r²SCAN run on PtNiSi₂, film with its surfaces parallel to the (010) planes, ~12 Å thick, indexed on the ordered crystal's axes, outermost Pt replaced by Ir finished: density of states within about 0.2 eV of the Fermi level = 0.330 states/eV per atom
PBEsol run on Li2PdIn in F-43m, (110) surface, 4.5 Å film finished: surface energy = 0.86 J/m2
r²SCAN run on Sc2B2S5O in C2 finished: energy of mixing from ScBO3 and ScBS3 in the R-3c structure = 58.55 meV/atom
PBE run on CaZn₂Sb₂ in #164, (112̄0) surface, 6.6 Å thin film finished: ionization energy = 3.97 eV
PW91 run on LiAu3, (111) film, about 9 Å thick, with Hg for the outermost Au finished: density of states within about 0.2 eV of the Fermi level = 0.184 states/eV per atom
PBEsol run on GeSi5 in C2/m finished: calculated widest gap near the Fermi level = 0.231 eV, calculated gap between filled and empty levels = 0.231 eV
rVV10 run on Hf₃Ge₂ in #127, (100) surface, 14.2 Å thin film finished: work function = 4.14 eV
rVV10 run on CdCl2-type CoCl₂, two-dimensional crystal, N = 3 layers finished: largest spin moment on one atom = 2.507 μB
PBEsol run on SnO₂ in #181 finished: formation energy = -1.29 eV/atom; vs experiment: SnO2 (P42/mnm): formation enthalpy = -138.1 kcal/mol (291 K)
r²SCAN run on Ti₂O₃ in #167, (0001) surface, 11.5 Å thin film finished: work function = 3.37 eV; vs experiment: Ti2O3 (R-3c): work function = 3.9 eV (single crystal, (10-12) face, UHV cleaved)
r²SCAN run on AlTaN₂O in #9 (remark: doubtful: it includes the strain energy of another functional's geometry) finished: formation energy = -1.81 eV/atom
PBEsol run on Ge₂STe in #8, (010) surface, 10.0 Å thin film finished: surface energy = 0.38 J/m2
PBEsol run on In₉Al₂GaN₁₂ in #157 finished: volume = 14.2 Å³/atom
MACE-MPA-0+D3(BJ) (machine-learned potential) run on MoSe2, neutral Se-on-Mo antisite in a sheet, 36-atom cell, Se-rich finished: formation energy = 2.32 eV
PBE run on InGaPAs in #8 finished: lattice constant a = 13.68 Å, lattice constant b = 4.125 Å, lattice constant c = 11.73 Å
PBEsol run on BaGaGeH in Cm, La substituting for Ba, under +4.5% of biaxial strain in the (11-20) plane, 11.1% La finished: calculated gap between filled and empty levels = 0.000 eV
PBE run on SnSi3 in R3, Al substituting for Sn (site 3 of 3), 1 in 6 finished: calculated widest gap near the Fermi level = 0.250 eV, calculated gap between filled and empty levels = 0.000 eV
HSE06@PBE run on β-NaFeO2-type ZnGeN₂, (100) surface, 8.3 Å thin film finished: calculated smallest direct gap = 2.188 eV; vs experiment: bulk ZnGeN2 (Pna21): band gap = 3.2 eV (powder, diffuse reflectance at room temperature)
PBE run on Al2NiAg in P2/m finished: density of states within about 0.4 eV of the Fermi level = 0.403 states/eV per atom, energy of mixing from AlAg and AlNi in the R-3m structure = 72.01 meV/atom
PBE run on NbWO4 in Cm, sheet, 2 layers finished: density of states within about 0.2 eV of the Fermi level = 0.329 states/eV per atom
HSE06@PBE run on In₃Se₂S, two-dimensional crystal finished: ionization energy = 6.55 eV
WC run on YTiSi in #129, aluminum at the silicon position, 25% Al substitution finished: density of states within about 0.4 eV of the Fermi level = 1.165 states/eV per atom
PBEsol run on Hf₂ZrS₄Te₂, neutral tellurium-on-hafnium antisite in a sheet, 36-atom supercell finished: ionization energy = 5.51 eV
PBEsol run on BaSrCuO₃ in #44, (010) surface, 8.1 Å thin film finished: calculated smallest direct gap = 0.667 eV
TPSS run on TiCrB₄ in #191 finished: density of states within about 0.4 eV of the Fermi level = 0.374 states/eV per atom, spin polarisation near the Fermi level = 60.16 %, largest spin moment on one atom = 1.997 μB
PBE+D3(BJ) run on NbWSn2S8 in Cm finished: formation energy = -0.53 eV/atom
PBE run on Cs4AgAu3O4 in Fmm2 (remark: doubtful: it includes the strain energy of another functional's geometry) finished: energy of mixing from CsAuO and CsAgO in the I4/mmm structure = -4.352 meV/atom
PBE run on HfIr₃ in #221, neutral iridium-on-hafnium antisite, 32-atom supercell, Hf-rich conditions (remark: doubtful) finished: formation energy = 4.48 eV
RPBE run on MgTiAgTl in #216, (110) surface, 12.0 Å thin film finished: density of states at the Fermi level = 0.802 states/eV per atom
LDA run on RuCoAl₂ in #4, (001) surface, 9.3 Å thin film finished: mean distance to the nearest neighbour = 2.399 Å, distance between the film's outermost nuclei = 7.715 Å, shortest distance between two atoms = 2.349 Å
PBEsol run on Al₃As₂Sb in #119, (100) surface, 4.2 Å thin film finished: calculated band gap = 1.39 eV
LDA run on Ga₈P₅N₃ in #139 finished: density of states within about 0.4 eV of the Fermi level = 0.404 states/eV per atom